DFT results

[DFT (PBEsol)] Ti2Sn2O7 (C2/m): bulk modulus = 96 GPa
[hybrid DFT (HSE06)] InAuNiPd (#2): calculated band gap = 0.00 eV
[DFT (PBEsol)] Cu3VSe3Te (R3m): volume = 21.8 Å³/atom
[DFT (r2SCAN)] ordered Mg₀.₅Cd₀.₂₅Zn₀.₂₅O (#115), (001) plane strained biaxially by +3%: energy relative to the unstrained cell = 4.941 meV/atom, mean in-plane stress, positive in tension = 2.103 GPa
[GAM] ordered PbS₀.₂Se₀.₈ (#12): calculated band gap = 0.77 eV
[DFT (PBEsol)] Al₄Ni₂IrRu (#25): lowest optical phonon at the zone centre (negative if imaginary) = 94.47 cm⁻¹
[DFT (r2SCAN)] W₃Ta₅ (#123): resistivity from phonons at 300 K (in the basal plane) = 9.369 μΩ cm, resistivity from phonons at 300 K (along c) = 16.50 μΩ cm, electron-phonon coupling constant λ = 0.554, electrons' mean free path at 300 K = 7.281 nm
[DFT (r2SCAN)] AlLiSiO₄ (#82) (remark: doubtful): hole mass (harmonic mean over directions) = 5.636 m_e
[r2SCAN+SOC] InAg₃Sr₂ (#8), at 1 gigapascals: volume = 26.0 Å³/atom
[PET-MAD-S 1.6 (machine-learned potential)] AlPtSc (#189) (remark: without LO-TO splitting): highest zone-center phonon = 323 cm-1
[DFT (PBEsol)] Ga₂ZrGe (#139) (remark: without LO-TO splitting): highest zone-center phonon = 249 cm-1
[DFT-LDA] MgLuNO (#123), (110) plane strained biaxially by +1%: calculated smallest direct gap = 0.730 eV
[HSE03] Al₂NiMo (#225): lowest optical phonon at the zone centre (negative if imaginary) = 194.4 cm⁻¹
[DFT (r2SCAN)] PtLiAgSb (F-43m), on the lattice of PtPdAgSb: mean distance to the nearest neighbour = 2.819 Å, mean distance from the Li site to its 8 nearest neighbours = 2.819 Å
[DFT (r2SCAN)] Zn₃Be₂S₄Se (#119): hole mass (harmonic mean over directions) = 0.446 m_e
[r2SCAN0] CaGeTe₂ (#166), at 3 gigapascals: calculated smallest direct gap = 2.688 eV
[DFT-LDA] InNi₂ (#227): volume = 13.0 Å³/atom [lab value: InNi2 (P63/mmc): volume 13.56 Å³/atom (diffraction)]
[DFT (r2SCAN)] ScBaGeF (#129), (110) plane strained biaxially by -1% (remark: doubtful): mean electronic relative permittivity = 8.060, long-wavelength refractive index (mean over directions) = 2.839
[DFT-LDA] InAuBa (#187), using the BaPdIn cell parameters: lowest optical phonon at the zone centre (negative if imaginary) = 59.51 cm⁻¹
[HSE12s] ZnCd₄Mg₂Te₇ (#160): calculated band gap = 1.88 eV
[AM05] AlScO₃ (#11): mean electronic relative permittivity = 3.544, long-wavelength refractive index (mean over directions) = 1.883
[hybrid DFT (HSE06)] ordered Mg₀.₅Cd₀.₅Se (#115): calculated smallest direct gap = 2.368 eV
[rSCAN] Ga₂Au₂HfLa (#187) (remark: doubtful: it includes the strain energy of another functional's geometry): formation energy = -0.72 eV/atom
[hybrid DFT (HSE06)] CaYZn (I4mm): calculated band gap = 0.00 eV